SrGa2I4 (Cmcm)
functional: r2SCAN+rVV10
theoretical min. direct gap: 1.47 eV

antiperovskite Sr$_3$BiN
functional: hybrid DFT (HSE06)
theoretical min. direct gap: 0.92 eV
lab value: optical gap = 0.89 eV (at an unstated temperature, by diffuse reflectance, on a powder)

rhombohedral CaBi$_2$Te$_4$ (R-3m, No. 166)
functional: hybrid DFT (HSE06)
theoretical min. direct gap: 1.15 eV

orthorhombic ZrGeTe$_4$ (Cmc2$_1$, No. 36)
functional: hybrid DFT (HSE06)
theoretical min. direct gap: 0.86 eV

rhombohedral Ge$_3$Ir$_2$Te$_3$ (R-3, No. 148)
functional: hybrid DFT (HSE06)
theoretical min. direct gap: 0.89 eV
theoretical E$_g$^SOC: 0.90 eV

monoclinic nickel chromate (NiCrO$_4$) (P2/c, No. 13)
functional: hybrid DFT (HSE06)
theoretical min. direct gap: 1.34 eV

rhombohedral Ba$_2$NbSbO$_6$ (R3, No. 146)
functional: hybrid DFT (HSE06)
theoretical min. direct gap: 3.69 eV

Cs2Te2S (P21)
functional: hybrid DFT (HSE06)
theoretical min. direct gap: 1.57 eV

monoclinic CdGeSiO$_5$ (C2/c, No. 15)
functional: hybrid DFT (HSE06)
theoretical min. direct gap: 4.73 eV
ρ$_{calc}$: 5.62 g/cm^3
ΔE vs. competing phases: 24 meV atom⁻¹

trigonal CdSb$_4$Se$_7$ (P-3m1, No. 164)
functional: r2SCAN+D4
theoretical min. direct gap: 0.32 eV

trigonal Ca$_2$HgBr$_6$ (P-31m, No. 162)
functional: DFT-PBE
theoretical min. direct gap: 1.56 eV

tetragonal KCaBi (P4/nmm, No. 129)
functional: hybrid DFT (HSE06)
theoretical min. direct gap: 1.64 eV

rhombohedral Li$_2$MgSbH (R3m, No. 160)
functional: DFT (r2SCAN)
theoretical min. direct gap: 2.20 eV

orthorhombic Cu$_3$I$_2$Cl (Imm2, No. 44)
functional: hybrid DFT (HSE06)
theoretical min. direct gap: 2.47 eV

monoclinic Cs$_2$SnGeBr$_6$ (Cm, No. 8)
functional: hybrid DFT (HSE06)
theoretical min. direct gap: 0.90 eV
lab value: Cs2SnGeBr6 (alloy, Pm-3m): band gap = 1.9 eV (diffuse reflectance)

monoclinic RbHgCrO$_4$ (C2/m, No. 12)
functional: hybrid DFT (HSE06)
theoretical min. direct gap: 3.36 eV